According to r2SCAN, of the electrons alone, at long wavelengths, Ag2GeO3 (silver metagermanate) in P212121 has a birefringence of 0.147 and a refractive index n of 2.330.
According to HSE06, of the electrons alone, at long wavelengths, Al3C3Tm in P63/mmc has a birefringence of 0.159 and a refractive index n of 3.011.
In the lab, SiO2 (amorphous) shows a refractive index of 1.46 (glass). In the lab, SiO2 (quartz, P3121) shows a size of the birefringence of 0.00911 (single crystal, at 589 nm). According to r2SCAN, of the electrons alone, at long wavelengths, moganite (SiO2) in C2/c has a birefringence of 0.012 and a refractive index n of 1.543.
According to HSE06, on the structure from r2SCAN+U, of the electrons alone, at long wavelengths, B4FeLi4Mn3O12 in P1 has a birefringence of 0.046 and a refractive index n of 1.732.
According to B3LYP, of the electrons alone, at long wavelengths, As4BeGe2Mg in I-4 has a birefringence of 0.085 and a refractive index n of 3.268.
At the HSE06, on the structure from r2SCAN+U, of the electrons alone, at long wavelengths level, Rb2VO3 in Cmcm shows a birefringence of 0.179 and a refractive index n of 1.794.
At the HSEsol, of the electrons alone, at long wavelengths level, HgNa2S4Sn in I-4 shows a birefringence of 0.060 and a refractive index n of 2.106.
At the HSEsol, of the electrons alone, at long wavelengths level, ordered Mg0.25Cd0.75S in P-43m shows a birefringence of 0.000 and a refractive index n of 2.202.
At the HSEsol, of the electrons alone, at long wavelengths level, CuCd2GaTe4 in I-4 shows a birefringence of 0.007 and a refractive index n of 2.897.
At the PBE0, of the electrons alone, at long wavelengths level, F5KZr in P21/c shows a birefringence of 0.064 and a refractive index n of 1.405.
According to PBE0, of the electrons alone, at long wavelengths, HfGeO4 in I41/a has a birefringence of 0.051 and a refractive index n of 2.024.
According to r2SCAN, of the electrons alone, at long wavelengths, orthorhombic perovskite scandium aluminate has a birefringence of 0.058 and a refractive index n of 2.028.
According to r2SCANh, of the electrons alone, at long wavelengths, Li4O5Te in P-1 has a birefringence of 0.074 and a refractive index n of 1.761.
At the r2SCANh, of the electrons alone, at long wavelengths level, WAs14O24 in P1 shows a birefringence of 0.052 and a refractive index n of 1.760.
At the r2SCANh, of the electrons alone, at long wavelengths level, AlCuSTe in Cc shows a birefringence of 0.023 and a refractive index n of 2.624.
At the HSE06, of the electrons alone, at long wavelengths level, O5PSb in C2/c shows a birefringence of 0.050 and a refractive index n of 1.705.
According to r2SCAN, of the electrons alone, at long wavelengths, wurtzite-derived zinc titanium nitride has a birefringence of 0.092 and a refractive index n of 2.693.
At the HSE06, of the electrons alone, at long wavelengths level, orthorhombic GaLuO3 shows a birefringence of 0.028 and a refractive index n of 2.002.
According to HSE06, of the electrons alone, at long wavelengths, As2O8SnSr in C2/m has a birefringence of 0.029 and a refractive index n of 1.702.
At the r2SCAN, of the electrons alone, at long wavelengths level, LiBC4N4 in P-43m shows a birefringence of 0.000 and a refractive index n of 1.462.
At the HSE06, of the electrons alone, at long wavelengths level, O9S2Sb2 in P41212 shows a birefringence of 0.091 and a refractive index n of 1.702.
According to PBE0, of the electrons alone, at long wavelengths, O4PbZr in P2/c has a birefringence of 0.072 and a refractive index n of 2.187.
According to r2SCANh, of the electrons alone, at long wavelengths, Ba2O6TeZn in C2/m has a birefringence of 0.014 and a refractive index n of 1.942.
According to PBEsol+U, on the structure from r2SCAN, of the electrons alone, at long wavelengths, Mg3MnTe4 in P-4m2 has a birefringence of 0.008 and a refractive index n of 2.417.
According to r2SCANh, of the electrons alone, at long wavelengths, monoclinic lanthanum tantalate has a birefringence of 0.045 and a refractive index n of 2.114.
Experimentally, MgAl2O4 (Fd-3m) has a refractive index of 1.72 (spinel, visible light). According to r2SCAN, of the electrons alone, at long wavelengths, magnesium aluminate spinel in Fd-3m has a birefringence of 0.000 and a refractive index n of 1.703.
At the r2SCAN, of the electrons alone, at long wavelengths level, BaO3Zn2 in Cmc21 shows a birefringence of 0.029 and a refractive index n of 1.996.
At the r2SCANh, of the electrons alone, at long wavelengths level, MoO6Sc2 in P42/mnm shows a birefringence of 0.087 and a refractive index n of 2.281.
According to HSE06, on the structure from r2SCAN+U, of the electrons alone, at long wavelengths, Fe2O5Te in P21/c has a birefringence of 0.097 and a refractive index n of 2.242.
When YAl3(BO3)4 (R32) is measured, the size of the birefringence is 0.0684 (at 1064 nm) and the refractive index is 1.7553 (at 1064 nm, in the basal plane). According to r2SCANh, of the electrons alone, at long wavelengths, YAB (YAB) has a birefringence of 0.070 and a refractive index n of 1.735.
Measurements on LiNbO3 (R3c) find a size of the birefringence of 0.09 (single crystal, at 589 nm) and a refractive index of 2.23. At the B3LYP, of the electrons alone, at long wavelengths level, paraelectric lithium niobate shows a birefringence of 0.102 and a refractive index n of 2.294.
At the r2SCAN, of the electrons alone, at long wavelengths level, ordered BiSbTe1.5Se1.5 in R3m shows a birefringence of 1.163 and a refractive index n of 4.736.